Calculated properties

Crystal & Space group & Case & Theory & Remark & Valence band maximum below the vacuum level [eV] & experiment \\
\hline
Ca2CdO3 & - & film, in (001) orientation,, ~10 Å thick ({110} of the parent cubic lattice), outermost Ca replaced by Sr & DFT-HSE06 & - & 3.3 & - \\
As3Cd2KMg2 & #166 & (11-20) surface plane, 11.0-Å-thick slab & r²SCAN+D3(BJ) & - & 4.5 & - \\
double perovskite Ba2CdO6Te & - & (1 1 0) surface plane, 8.8-Å-thick slab & DFT-HSE06 & - & 6.7 & - \\
LiO4PZn & #82 & (1 0 0) surface plane, 9.5-Å-thick slab & DFT-HSE06 & - & 8.9 & - \\
BrI2La & - & selenium on the bromine site in a sheet, 1 of 8 replaced & DFT-PBEsol & - & 6.0 & - \\
CdHg4Se2Te3 & #119 & (1 0 0) surface plane, 6.8-Å-thick slab & DFT-r2SCAN & - & 5.2 & - \\
AsCa2I & #166 & (11-20) surface plane, 10.8-Å-thick slab & r²SCAN+rVV10 & - & 4.0 & - \\
Ba2CrFO3 & #129 & (1 0 0) surface plane, 7.9-Å-thick slab & DFT-HSE06 & - & 3.5 & - \\
CsLiCdO2 & P-1 & (010) surface, 5.6 Å film & SCAN+rVV10 & - & 3.8 & - \\
BrCa2N & #166 & (11-20) surface plane, 7.3-Å-thick slab & DFT-PBEsol & - & 3.1 & - \\
Pb3S2Se2Sn & #123 & (1 1 0) surface plane, 6.0-Å-thick slab & DFT (LDA) & - & 4.6 & - \\
ordered AlP0.6As0.4 & #5 & (1 0 0) surface plane, 17.6-Å-thick slab & DFT (LDA) & - & 5.3 & - \\
MgPbSSe & #187 & (11-20) surface plane, 4.0-Å-thick slab & DFT (LDA) & - & 5.5 & - \\
MoN3Y & #11 & (1 1 0) surface plane, 8.9-Å-thick slab & r²SCAN+rVV10 & - & 5.6 & - \\
GaInSeTe & #156 & isolated sheet, layer count 3 & HISS & doubtful & 6.0 & - \\
CSScY & #160 & (11-20) surface plane, 8.9-Å-thick slab & EV93 & - & 2.9 & - \\
K2S4SrZn2 & #12 & (0 1 0) surface plane, 6.0-Å-thick slab & PBEsol+D3(BJ) & - & 2.6 & - \\
CdHg3Te5Zn & #44 & (1 0 0) surface plane, 6.8-Å-thick slab & DFT-r2SCAN & - & 5.1 & - \\
Br5NiRb2 & #107 & (1 0 0) surface plane, 18.6-Å-thick slab & DFT-r2SCAN & - & 6.5 & - \\
ordered Hf0.5Ti0.5S2 & #12 & isolated sheet, 1L & SCAN+rVV10 & - & 6.4 & - \\
AlAsInSb & #31 & (1 1 0) surface plane, 3.7-Å-thick slab & DFT-HSE06 & - & 5.6 & - \\
BiO8SbY2 & #65 & (0 1 0) surface plane, 10.8-Å-thick slab & r²SCAN+rVV10 & - & 7.1 & - \\
Ba2Hf3O8 & #12 & (1 1 0) surface plane, 17.1-Å-thick slab & TM & - & 4.9 & - \\
Ag2GeS4Sr & #31 & (1 1 0) surface plane, 10.6-Å-thick slab & DFT-HSE06 & - & 5.7 & - \\
CsO3Cl & R3m & (11-20) surface, 12.7 Å film & DFT (LDA) & - & 6.6 & - \\
Se2Te & #166 & isolated sheet, 1L & HISS & - & 6.0 & - \\
ordered WS1.5Te0.5 & - & isolated sheet & mBEEF & doubtful & 6.2 & - \\
C3Ca3Se & #187 & (11-20) surface plane, 4.0-Å-thick slab & DFT-PBEsol & - & 3.1 & - \\
rock-salt SeSn & #225 & (1 1 0) surface plane, 12.6-Å-thick slab & revTPSS & - & 4.4 & SeSn (orthorhombic (GeS-type, Pnma)): ionisation energy 4.92 eV ((100) face, XPS secondary cut-off) \\
ClO2SbSr & #11 & (0 1 0) surface plane, 4.2-Å-thick slab & DFT-PBEsol & - & 5.7 & - \\
ordered ZnS0.5Te0.5 & #160 & (11-20) surface plane, 4.0-Å-thick slab & DFT-r2SCAN & - & 6.0 & - \\
Cs2PdTe2 & #71 & (1 0 0) surface plane, 4.1-Å-thick slab & DFT-HSE06 & - & 3.9 & - \\